According to r2SCAN+rVV10 shifted to the HSE06 gap, WSe2 (tungsten diselenide) in P63mc, no. 186 has a refractive index at long wavelengths of 3.43, an electronic permittivity of 11.7, a refractive index at 589 nm of 4.18, a birefringence at long wavelengths of 0.683, a birefringence at 589 nm of 1.420 and an onset of direct absorption at 1 per μm of 1.98 eV. In the lab, WSe2 (P63/mmc) shows a refractive index of 4.5. In the lab, WSe2 (layered, uniaxial, P63/mmc) shows a size of the birefringence of 1.34 (at 1550 nm, optically negative, spectroscopic ellipsometry).
According to r2SCAN+rVV10 shifted to the HSE06 gap, C8H3Cl3N2O2 in P-1 has a refractive index at long wavelengths of 1.88, an electronic permittivity of 3.54, a refractive index at 589 nm of 1.96, a birefringence at long wavelengths of 0.569, a birefringence at 589 nm of 0.665 and a Abbe number of 15.
At the r2SCAN+rVV10 shifted to the HSE06 gap level, Pr4N2Te3 in Pnma, no. 62 shows a refractive index at long wavelengths of 2.86, an electronic permittivity of 8.17, a refractive index at 589 nm of 3.35, a birefringence at long wavelengths of 0.153, a birefringence at 589 nm of 0.493 and an onset of direct absorption at 1 per μm of 1.89 eV.
According to r2SCAN shifted to the HSE06 gap, Ba6ZrO8 in Fm-3m has a refractive index at long wavelengths of 1.88, an electronic permittivity of 3.55, a refractive index at 589 nm of 1.92, a Abbe number of 31, an onset of direct absorption at 1 per μm of 4.18 eV and a calculated onset above band gap of 0.18 eV.
According to r2SCAN shifted to the HSE06 gap, KYMo2O8 in P-3m1, no. 164 has a refractive index at long wavelengths of 1.80, an electronic permittivity of 3.23, a refractive index at 589 nm of 1.84, a birefringence at long wavelengths of 0.047, a birefringence at 589 nm of 0.049 and a Abbe number of 30.
At the r2SCAN+rVV10 shifted to the HSE06 gap level, C14H21NO4 in P-1, no. 2 shows a refractive index at long wavelengths of 1.74, an electronic permittivity of 3.02, a refractive index at 589 nm of 1.81, a birefringence at long wavelengths of 0.389, a birefringence at 589 nm of 0.517 and a Abbe number of 12.
According to r2SCAN+rVV10 shifted to the HSE06 gap, C11H17N5O in P-1, no. 2 has a refractive index at long wavelengths of 1.64, an electronic permittivity of 2.70, a refractive index at 589 nm of 1.66, a birefringence at long wavelengths of 0.098, a birefringence at 589 nm of 0.104 and a Abbe number of 56.
At the r2SCAN+rVV10 shifted to the HSE06 gap level, BiAlSeCl4 in I-4 shows a refractive index at long wavelengths of 2.11, an electronic permittivity of 4.44, a refractive index at 589 nm of 2.21, a birefringence at long wavelengths of 0.017, a birefringence at 589 nm of 0.021 and a Abbe number of 15.
At the r2SCAN shifted to the HSE06 gap level, RbLiCuF6 in Imma, no. 74 shows a refractive index at long wavelengths of 3.13, an electronic permittivity of 9.81, a birefringence at long wavelengths of 1.291, a birefringence at 589 nm of 0.663, an onset of direct absorption at 1 per μm of 0.54 eV and a calculated onset above band gap of 0.03 eV.
At the r2SCAN shifted to the HSE06 gap level, La3Ge6N11 in P4bm, no. 100 shows a refractive index at long wavelengths of 2.27, an electronic permittivity of 5.16, a refractive index at 589 nm of 2.34, a birefringence at long wavelengths of 0.041, a birefringence at 589 nm of 0.045 and a Abbe number of 25.
According to r2SCAN+rVV10 shifted to the HSE06 gap, Li2Pb2US6 in C2/m has a refractive index at long wavelengths of 2.63, an electronic permittivity of 6.89, a refractive index at 589 nm of 2.92, a birefringence at long wavelengths of 0.297, a birefringence at 589 nm of 0.443 and an onset of direct absorption at 1 per μm of 2.51 eV.
According to r2SCAN+rVV10 shifted to the HSE06 gap, BaSiAs2 in I-42d, no. 122 has a refractive index at long wavelengths of 3.15, an electronic permittivity of 9.93, a refractive index at 589 nm of 3.76, a birefringence at long wavelengths of 0.377, a birefringence at 589 nm of 0.461 and an onset of direct absorption at 1 per μm of 2.07 eV.
According to r2SCAN shifted to the HSE06 gap + SOC, ordered Cs0.5K0.5InI4 in R-3, no. 148 has a refractive index at long wavelengths of 1.95, an electronic permittivity of 3.81, a refractive index at 589 nm of 2.04, a birefringence at long wavelengths of 0.028, a birefringence at 589 nm of 0.039 and a Abbe number of 13.
At the r2SCAN shifted to the HSE06 gap level, Cs2ThMo3O12 in Pnnm, no. 58 shows a refractive index at long wavelengths of 1.86, an electronic permittivity of 3.48, a refractive index at 589 nm of 1.90, a birefringence at long wavelengths of 0.016, a birefringence at 589 nm of 0.017 and a Abbe number of 31.
At the r2SCAN+rVV10 shifted to the HSE06 gap level, C11H16NO5P in P21, no. 4 shows a refractive index at long wavelengths of 1.65, an electronic permittivity of 2.72, a refractive index at 589 nm of 1.67, a birefringence at long wavelengths of 0.091, a birefringence at 589 nm of 0.100 and a Abbe number of 36.
At the r2SCAN+U shifted to the HSE06 gap level, RaFeO3 in R3m shows a refractive index at long wavelengths of 2.48, an electronic permittivity of 6.16, a refractive index at 589 nm of 2.99, a birefringence at long wavelengths of 0.107, a birefringence at 589 nm of 0.022 and an onset of direct absorption at 1 per μm of 2.05 eV.
According to r2SCAN+U+rVV10 shifted to the HSE06 gap, CsTl2TiBr6 in C2/m has a refractive index at long wavelengths of 1.94, an electronic permittivity of 3.77, a refractive index at 589 nm of 2.01, a birefringence at long wavelengths of 0.040, a birefringence at 589 nm of 0.054 and an onset of direct absorption at 1 per μm of 3.72 eV.
At the r2SCAN+rVV10 shifted to the HSE06 gap level, Cs2KLuAs2 in Ibam shows a refractive index at long wavelengths of 2.41, an electronic permittivity of 5.80, a refractive index at 589 nm of 2.78, a birefringence at long wavelengths of 0.135, a birefringence at 589 nm of 0.240 and an onset of direct absorption at 1 per μm of 1.92 eV.
According to r2SCAN+U shifted to the HSE06 gap, Ca4CoO6 in R-3c has a refractive index at long wavelengths of 2.14, an electronic permittivity of 4.56, a refractive index at 589 nm of 2.26, a birefringence at long wavelengths of 0.028, a birefringence at 589 nm of 0.035 and a Abbe number of 10.
At the r2SCAN shifted to the HSE06 gap level, CrAl in Fd-3m, no. 227 shows a refractive index at long wavelengths of 4.53, an electronic permittivity of 20.5, a refractive index at 589 nm of 4.76, an onset of direct absorption at 1 per μm of 1.64 eV, a calculated onset above band gap of 1.46 eV and an onset of direct absorption at 10 per μm of 1.79 eV.
At the r2SCAN+rVV10 shifted to the HSE06 gap level, C12H13FO4 in P21, no. 4 shows a refractive index at long wavelengths of 1.67, an electronic permittivity of 2.80, a refractive index at 589 nm of 1.71, a birefringence at long wavelengths of 0.231, a birefringence at 589 nm of 0.266 and a Abbe number of 28.
At the r2SCAN+U shifted to the HSE06 gap level, Co3F8·2H2O in P-1, no. 2 shows a refractive index at long wavelengths of 1.66, an electronic permittivity of 2.75, a refractive index at 589 nm of 1.79, a birefringence at long wavelengths of 0.099, a birefringence at 589 nm of 0.292 and an onset of direct absorption at 1 per μm of 1.96 eV.
At the r2SCAN+rVV10 shifted to the HSE06 gap level, C21H12ClN3O in P-1, no. 2 shows a refractive index at long wavelengths of 1.87, an electronic permittivity of 3.51, a refractive index at 589 nm of 1.97, a birefringence at long wavelengths of 0.399, a birefringence at 589 nm of 0.501 and a Abbe number of 9.7.
At the r2SCAN shifted to the HSE06 gap level, KPbIF2 in Cmcm, no. 63 shows a refractive index at long wavelengths of 1.91, an electronic permittivity of 3.66, a refractive index at 589 nm of 1.97, a birefringence at long wavelengths of 0.061, a birefringence at 589 nm of 0.077 and a Abbe number of 21.
At the r2SCAN+rVV10 shifted to the HSE06 gap level, K2TiI2Br4 in C2/m shows a refractive index at long wavelengths of 2.16, an electronic permittivity of 4.65, a refractive index at 589 nm of 2.56, a birefringence at long wavelengths of 0.123, a birefringence at 589 nm of 0.316 and an onset of direct absorption at 1 per μm of 2.31 eV.
According to r2SCAN+U shifted to the HSE06 gap, CsBaUO4 in I4mm, no. 107 has a refractive index at long wavelengths of 1.93, an electronic permittivity of 3.71, a refractive index at 589 nm of 1.96, a birefringence at long wavelengths of 0.094, a birefringence at 589 nm of 0.098 and a Abbe number of 36.
According to r2SCAN+rVV10 shifted to the HSE06 gap, CaIrF6 in C2/m, no. 12 has a refractive index at long wavelengths of 1.64, an electronic permittivity of 2.69, a refractive index at 589 nm of 1.68, a birefringence at long wavelengths of 0.079, a birefringence at 589 nm of 0.076 and an onset of direct absorption at 1 per μm of 2.40 eV.
According to r2SCAN shifted to the HSE06 gap, Ag3AsO4 (silver orthoarsenate) in R3c, no. 161 has a refractive index at long wavelengths of 2.10, an electronic permittivity of 4.41, a refractive index at 589 nm of 2.24, a birefringence at long wavelengths of 0.009, a birefringence at 589 nm of 0.041 and an onset of direct absorption at 1 per μm of 1.90 eV.
At the r2SCAN shifted to the HSE06 gap level, Li3LuS3 in R-3, no. 148 shows a refractive index at long wavelengths of 2.13, an electronic permittivity of 4.54, a refractive index at 589 nm of 2.21, a birefringence at long wavelengths of 0.012, a birefringence at 589 nm of 0.015 and a Abbe number of 20.
According to r2SCAN+U shifted to the HSE06 gap, NaNiCo3O8 in C2/m, no. 12 has a refractive index at long wavelengths of 2.46, an electronic permittivity of 6.05, a refractive index at 589 nm of 2.73, a birefringence at long wavelengths of 0.579, a birefringence at 589 nm of 0.786 and an onset of direct absorption at 1 per μm of 2.67 eV.
At the r2SCAN shifted to the HSE06 gap level, Pb2HgO2(SO4) in C2, no. 5 shows a refractive index at long wavelengths of 2.00, an electronic permittivity of 3.99, a refractive index at 589 nm of 2.06, a birefringence at long wavelengths of 0.088, a birefringence at 589 nm of 0.087 and a Abbe number of 23.
At the r2SCAN+rVV10 shifted to the HSE06 gap level, Cs2AmCl6 in I4/mmm, no. 139 shows a refractive index at long wavelengths of 1.87, an electronic permittivity of 3.49, a refractive index at 589 nm of 1.61, a birefringence at long wavelengths of 0.007, a birefringence at 589 nm of 0.169 and an onset of direct absorption at 1 per μm of 1.86 eV.